DFT results

* TaBr4Cl (space group P-1): DFT-r2SCAN average volume per atom 32.8 Å^3/atom
* AlSiTe (space group R-3m): DFT-HSE06 average volume per atom 28.8 Å^3/atom
* V<sub>4</sub>WCr (space group Cmmm): DFT-r2SCAN average volume per atom 13.6 Å^3/atom
* Ti<sub>5</sub>FeCo<sub>6</sub> (space group Immm): DFT-r2SCAN average volume per atom 13.0 Å^3/atom
* AgIn3As2Se2 (space group P-4m2): DFT-r2SCAN average volume per atom 28.3 Å^3/atom
* Sc<sub>2</sub>Ti<sub>2</sub>O<sub>7</sub> (space group C2/c): r²SCANh average volume per atom 10.8 Å^3/atom
* Mg4TeSe3 (space group Pmn21): r²SCAN+rVV10 average volume per atom 27.7 Å^3/atom
* ZnMoN<sub>2</sub> (space group P6<sub>3</sub>mc): r²SCANh average volume per atom 10.4 Å^3/atom
* Ni2FeSbO6 (space group R3): DFT-HSE06 average volume per atom 10.4 Å^3/atom
* wolframite InTaO<sub>4</sub> (space group P2/c): r²SCAN+rVV10 average volume per atom 12.0 Å^3/atom [experimental value: volume 11.98 Å³/atom (diffraction)]
* Cs<sub>2</sub>GeS<sub>3</sub> (space group Cmce): r²SCAN+rVV10 average volume per atom 33.0 Å^3/atom
* perovskite CaPbO<sub>3</sub>: DFT-r2SCAN average volume per atom 13.7 Å^3/atom
* Sc<sub>6</sub>Zr<sub>2</sub>O (space group P-3m1): DFT-r2SCAN average volume per atom 21.5 Å^3/atom
* LaMg<sub>6</sub>Sn<sub>2</sub> (space group P4/mmm): DFT-r2SCAN average volume per atom 24.9 Å^3/atom
* Ga<sub>4</sub>Se<sub>3</sub>S (space group P6<sub>3</sub>mc): r²SCAN+D4 average volume per atom 23.9 Å^3/atom
* Ta<sub>12</sub>MoO<sub>33</sub> (space group C2): r²SCAN+rVV10 average volume per atom 13.7 Å^3/atom
* HgNO3 (space group P21): rev-vdW-DF2 average volume per atom 15.6 Å^3/atom [experimental value: volume 15.12 Å³/atom (diffraction)]
* orthorhombic CrVO4 (space group Cmcm): r²SCAN+U average volume per atom 11.5 Å^3/atom [experimental value: volume 11.38 Å³/atom (diffraction)]
* Pd<sub>5</sub>B<sub>2</sub> (space group C2/c): DFT-r2SCAN average volume per atom 12.4 Å^3/atom [experimental value: volume 12.29 Å³/atom (diffraction)]
* cubic Laves phase SrPd<sub>2</sub> (space group Fd-3m): DFT-r2SCAN average volume per atom 20.2 Å^3/atom [experimental value: volume 19.77 Å³/atom (diffraction)]
* NbSbO<sub>5</sub> (space group Cc): DFT-r2SCAN average volume per atom 14.7 Å^3/atom
* Cd<sub>3</sub>PI<sub>3</sub> (space group Pm): DFT-r2SCAN average volume per atom 36.7 Å^3/atom
* La<sub>2</sub>GaTe (space group Cmcm): r²SCAN+rVV10 average volume per atom 31.1 Å^3/atom
* Y<sub>3</sub>AlS<sub>6</sub> (space group Cmc2<sub>1</sub>): r²SCAN+rVV10 average volume per atom 22.6 Å^3/atom